| compound | symmetry | case | lab value | theory | remark | net spin moment [μ_B/atom] |
|---|---|---|---|---|---|---|
| VPd3 | Pm-3m | +4.5% uniaxial strain along [001] | - | WC | - | 0.3 |
| PbGa3Co4 | #123 | - | - | OFR2 | - | 0.1 |
| CrTlF6 | #148 | - | - | r²SCAN | - | 0.4 |
| CrMn2Pt | Fm-3m | - | - | MS-B86bl | doubtful | 1.3 |
| MnFe2B2 | #127 | - | - | HISS | - | 1.6 |
| VPtSe2Te2 | Cm | spins parallel | - | HISS | - | 0.2 |
| ordered TiCo2Ga0.5Al0.5 | #123 | P4/mmm order with 67% unlike pairs | - | r²SCAN | - | 0.3 |
| Cu7Co | I4/mmm | - | - | r²SCAN | - | 0.0 |
| Pd9CoV2 | #123 | - | - | r²SCAN | - | 0.4 |
| FeKSe3 | #166 | - | - | TASK | - | 0.0 |
| Ni4PtPd2Fe | #10 | - | - | r²SCAN | - | 0.9 |
| InRuCaBaO6 | #216 | on the lattice of BaCaRuAlO6 | - | rVV10 | - | 0.3 |
| Fe9PdPt2 | #123 | -1.5% uniaxial strain along [001], other dimensions held | - | r²SCAN | - | 2.2 |
| GaCo4Fe3 | #123 | - | - | GGA-PBEsol | - | 1.8 |
| Mn2LaSr2O7 | #107 | spins alternating (110) planes | - | HSE | - | 0.0 |
| CoUSb2 | #129 | - | - | MS0 | not the ground state | 0.6 |
| Ga2Pd3Ni3 | #47 | - | - | GGA-PBEsol | - | 0.2 |
| RuNiSmGe2 | #119 | - | - | PBEsol+U | - | 1.2 |
| MnPt3Ni4 | P4/mmm | +0.5% biaxial strain in the (001) plane | - | LDA | not the ground state | 0.6 |
| orthorhombic SRO | - | - | net moment 0.324 μB/atom (roughly, extrapolated to 0 K, by SQUID magnetometry, on a single crystal) | GGA-PBEsol | - | 0.4 |
| VGaTi3Se8 | #160 | - | - | HSE | - | 0.2 |
| BiZrEr | #129 | - | - | r²SCAN | - | 0.9 |
| SnNiTmLi | #216 | - | - | GGA-PBEsol | - | 0.4 |
| Co5Zr | #216 | - | - | r²SCAN | - | 1.3 |